First-principles data

[sX-LDA] GaRhSe3 (space group No. 11) (remark: doubtful: differences from other cells or methods may come from unequal k-meshes, smearings or other settings): theoretical band gap = 1.37 eV
[WC] Sc5GeS4 (space group I4/m), (001) surface, 10.4 Å film: density of states within about 0.2 eV of the Fermi level = 0.410 states/eV per atom
[GGA-PBEsol] PdRu4Si5 (101) (space group No. 123), 11.4 Å thick: work function = 4.87 eV
[r2SCAN+SOC] LaPtAs (space group P63/mmc), neutral B interstitial, 24-atom cell, from the pure elements (remark: doubtful: it includes the strain energy of another functional's geometry): defect formation energy = 2.09 eV
[r2SCAN+SOC] Ir2La2P3Pt2 (100) (space group No. 119), 6.1 Å thick: density of states within about 0.2 eV of the Fermi level = 0.551 states/eV per atom
[GGA-PBEsol] Co4CuSe8 (space group F-43m), (001) surface, 9.8 Å film: work function = 5.23 eV
[GGA-PBEsol] Fe4Co4Ni5 (space group I4/m), neutral Fe vacancy, 26-atom cell: density of states within about 0.4 eV of the Fermi level = 0.958 states/eV per atom, spin polarisation near the Fermi level = -51.49 %, net spin moment of the cell = 37.89 μB, largest spin moment on one atom = 2.759 μB
[r²SCAN] O6TiV3 (space group No. 160), Mg_V (site 1 of 3), 1 out of 9 (remark: doubtful: the cells may be in different spin or electronic states, so their differences needn't come from the stated change): substitution energy = -0.86 eV
[vdW-DF-cx+U] ordered LaP0.8As0.2, (001) thin film, ~11 Å slab cut parallel to {110} of the cubic parent structure, with Ce occupying the outermost La sites: work function = 3.47 eV
[HSE06@PBE] vacancy-ordered double perovskite Rb2SnCl6, Rb-site K, 1/8 substitution: theoretical widest gap near the Fermi level = 3.843 eV, theoretical gap between filled and empty levels = 3.843 eV [expt.: undoped Rb2SnCl6 (Fm-3m): optical gap 4.42 eV (powder, diffuse reflectance)]
[r²SCAN] Ga4PtRu3 (space group No. 166), V_Pt^{×}, 32-atom host supercell, chemical potentials taken from the elemental phases: defect formation energy = 2.10 eV
[HSE] silver aluminium telluride (AgAlTe2) (space group No. 122): theoretical widest gap near the Fermi level = 2.110 eV, theoretical gap between filled and empty levels = 2.110 eV [expt.: band gap 2.3 eV]